DFT results

Formula	Symmetry	System	Functional	Remark	Result	expt.
monoclinic C$_{22}$H$_{14}$N$_{2}$	P2$_{1}$/c	P = 4 GPa	HSE06+D3	-	computed smallest valence-to-conduction band gap at the same k-point 2.686 eV; directionally averaged hole effective mass (harmonic mean) 1.594 m_e	-
orthorhombic H$_{4}$CuO$_{2}$Cl$_{2}$	Pmna	P = 5 GPa	LDA+U	doubtful	CBM effective mass 1.77 m_e	-
U2SbN2	P-3m1	-	DFT (PBEsol)	-	elastic modulus C$_{13}$ 82.22 GPa; elastic modulus C$_{33}$ 216.7 GPa; elastic modulus C$_{44}$ 94.20 GPa; polycrystalline Poisson's ratio ν (Hill average) 0.278; longitudinal wave velocity of the polycrystalline aggregate 4.511 km/s; polycrystalline shear wave velocity 2.501 km/s	-
cubic perovskite lead hafnium oxide	-	-	MS2	-	computed smallest valence-to-conduction band gap at the same k-point 2.447 eV	PbHfO3 (perovskite, Pbam): band gap 3.4 eV (optical measurement)
LuTa3O9	Pnma	-	HSE12	-	computed smallest valence-to-conduction band gap at the same k-point 4.667 eV	-
orthorhombic Cu2ZnTiS2Se2	Fmm2	-	r2SCAN meta-GGA	-	lattice parameter a 7.745 Å; lattice constant b 7.769 Å; lattice constant c 10.80 Å; density 4.727 g/cc; average nearest-neighbour interatomic distance 2.320 Å	-
tetragonal YTaO$_{4}$ (yttrium orthotantalate)	P-4m2	-	DFT (PBEsol)	-	mean atomic volume 11.2 Å3/atom	YTaO4 (P2/c): volume 12.21 Å³/atom (diffraction)
tetragonal MgTe (magnesium telluride)	I4/m	-	r2SCAN meta-GGA	-	density 4.007 g/cc; average nearest-neighbour interatomic distance 2.807 Å; lattice parameter a 11.13 Å; lattice constant c 4.068 Å; mean Mg-site bond distance (CN = 7) 3.167 Å	MgTe (wurtzite, P63mc): density 3.86 g/cm³ (calculated density)
monoclinic C$_{10}$H$_{6}$O$_{6}$	C2/c	P = 6 GPa	HSE06+D3(BJ)	-	lowest ω$_{opt}$(Γ) (< 0 if imaginary) 83.96 cm⁻¹	-
hexagonal UPdSn	P6/mmm	-	r2SCAN meta-GGA	-	E$_{f}$ -0.28 eV per atom	-
triclinic C$_{6}$H$_{2}$B$_{2}$Cl$_{2}$S$_{4}$	P-1	P = 2 GPa	PET-MAD-S 1.6+D3(BJ) (machine-learned potential)	-	mean atomic volume 15.2 Å3/atom	-
Cd3Hg2ZnTe6	P3m1	-	HSEsol	-	computed VBM–CBM gap 0.75 eV	-
rhombohedral SrCa$_{2}$Cu$_{9}$	R-3m	-	r2SCAN meta-GGA	-	average DOS within approximately ±0.4 eV of the Fermi level 0.421 states/eV per atom	-
rhombohedral Li$_{2}$SiSO$_{6}$	R3	-	DFT-LDA	-	mean atomic volume 8.2 Å3/atom	-
tetragonal CsAuO	I4/mmm	-	r2SCAN meta-GGA	-	G$_{H}$ 10.34 GPa; modulus of elasticity (Hill average) 27.48 GPa; elastic modulus C$_{11}$ 46.70 GPa; elastic modulus C$_{12}$ 19.22 GPa; elastic modulus C$_{13}$ 14.98 GPa	-
hexagonal ditungsten trinitride	-	P = 1.5 GPa	HSE06+D3(BJ)	-	average DOS within approximately ±0.2 eV of the Fermi level 0.269 states/eV per atom	-